Calculated properties

r2SCAN gives tetragonal B1 Mg3 N3 (P4/mmm, tetragonal) (uniaxially strained by +1.2% along [110]) a calculated E_gap of 0.61 eV. HSE06+D3(BJ) predicts that In4SeS3 (Cm) (+1% biaxial strain in the (100) plane, other dimensions held) has a calculated E_gap of 1.33 eV. HSE06 gives fluorite ThO2 (pressure: 12 GPa) a calculated E_gap of 6.22 eV. Experiment gives ThO2 (fluorite (cubic), Fm-3m) at ambient pressure a band gap of 5.4 eV (single crystal, spectroscopic ellipsometry). rVV10 gives TiNi2Al (Fm-3m) a calculated E_gap of 0.00 eV. Measurements on it find a band gap of 0 eV (Heusler, a metal, no gap). HSE06 gives trigonal Cu1 Y3 Zn2 (P-3m1, trigonal) a calculated E_gap of 0.00 eV. HSE06 gives orthorhombic Al1 Cu1 Ni1 (Imma, orthorhombic) a calculated E_gap of 0.00 eV. r2SCAN gives Pb2Sn2SeTe3 (R3m) a calculated E_gap of 0.48 eV. PBEsol gives Rb2SeBr4 (I4/mmm) (+2% biaxial strain in the (110) plane, other dimensions held) a calculated E_gap of 1.80 eV. HSE06+D3(BJ) predicts that Al4S4TeSe (Cm) has a calculated E_gap of 1.47 eV. HSE06 predicts that orthorhombic C4 Hf1 Nb3 (Cmmm, orthorhombic) has a calculated E_gap of 0.00 eV. PBEsol predicts that AgHTe (P21/m) has a calculated E_gap of 0.00 eV. r2SCAN gives monoclinic Au1 Pd7 (C2/m, monoclinic) a calculated E_gap of 0.00 eV. r2SCAN gives hexagonal Cs1 La2 O4 Rb1 (P-6m2, hexagonal) a calculated E_gap of 3.51 eV. optPBE-vdW gives trigonal Ga1 La1 Si2 (P-3m1, trigonal) (constrained to the LaAlSi2 lattice) a calculated E_gap of 0.00 eV. r2SCAN predicts that Mg2STe (P3m1) has a calculated E_gap of 2.14 eV. HSE06 predicts that Y2C electride (R-3m, rhombohedral) (shear strain of +3% between the [11-20] and [1-100] directions) has a calculated E_gap of 0.00 eV. Experimentally, unstrained Y2C (R-3m) has a band gap of 0 eV (metallic, no gap).